Computed values

- intermetallic Ta5Nb [Pmmm, #47]: LDA density of states within about 0.2 eV of the Fermi energy 1.039 states/eV per atom
- RbYOTe [Pmm2, #25]: PBE (remark: without LO-TO splitting) top zone-centre optical mode 372 cm⁻¹
- MgSnSSe [R3m, #160]: PBEsol E_form -0.85 eV per atom
- W2Mo2Se7Te [Cm, #8], (100) biaxial strain, ε_∥ = +1.5%, ε_⊥ = 0: optB88-vdW calculated bandgap energy 0.67 eV
- Sr2RuNbO6 [C2/m], +2% uniaxial strain along [010]: PBEsol a 9.634 Å, cell length b 5.690 Å, c-axis length 5.559 Å, ρ 6.203 g cm⁻³, ⟨d_NN⟩ 2.101 Å, minimum distance from Nb to its nearest neighbors 1.969 Å
- gallium aluminum arsenide (Ga3AlAs4) [I-42m, #121], +0.5% (100) biaxial strain: PET-OMat-S (machine-learned potential) wavenumber of the lowest-lying optical phonon at the Brillouin zone centre (negative if imaginary) 77.08 cm⁻¹
- hafnium vanadium oxide (HfVO4) [Pmc21, #26], uniaxial [001] strain of +1%: LDA a 3.814 Å, cell length b 9.021 Å, c-axis length 5.886 Å, ρ 4.812 g cm⁻³, ⟨d_NN⟩ 1.855 Å, minimum distance from Hf to its nearest neighbors 1.906 Å
- MgCd2Se3 [I-4m2]: HSE06@PBE calculated bandgap energy 1.88 eV
- intermetallic CoPd2Ni [P4/mmm, #123]: MACE-MPA-0 (machine-learned potential) atomic volume 13.4 Å³ per atom
- SbBiSeTe2, sheet: LDA (remark: doubtful) electron affinity (EA) 4.64 eV
- indium gallium phosphide (InGa5P6) [Cm, #8], -1.5% (001) biaxial strain: PBE elastic strain energy 4.116 meV atom⁻¹, average in-plane stress (σ_xx + σ_yy)/2 (tensile > 0) -2.053 GPa
- antifluorite sodium sulphide: PBEsol (remark: doubtful) single-crystal elastic constant C11 55.30 GPa, single-crystal elastic constant C12 16.46 GPa, Voigt-Reuss-Hill Poisson ratio ν_VRH 0.242, polycrystalline longitudinal elastic wave velocity v_l 5.346 km s⁻¹; vs experiment: C11 81.4 GPa (antifluorite), C12 33.4 GPa (antifluorite)
- intermetallic Mn2FePtNi4 [Pmm2, #25]: r2SCAN net magnetic moment μ 1.71 Bohr magnetons per atom
- 6H-SiC [P63mc], +1.5% biaxial strain in the (0001) plane, other dimensions held: Tersoff (force field) elastic strain energy 8.351 meV atom⁻¹, average in-plane stress (σ_xx + σ_yy)/2 (tensile > 0) 8.814 GPa
- In2GaN3 [Cm], -1.5% biaxial strain in the (010) plane: PBEsol elastic strain energy 5.455 meV atom⁻¹, average in-plane stress (σ_xx + σ_yy)/2 (tensile > 0) -4.025 GPa
- willemite-II Si3N4 [I-43d]: PBE E_form -0.91 eV per atom; vs experiment: Si3N4 (P63): formation enthalpy -828 kJ/mol (powder, 298.15 K, fluorine combustion calorimetry)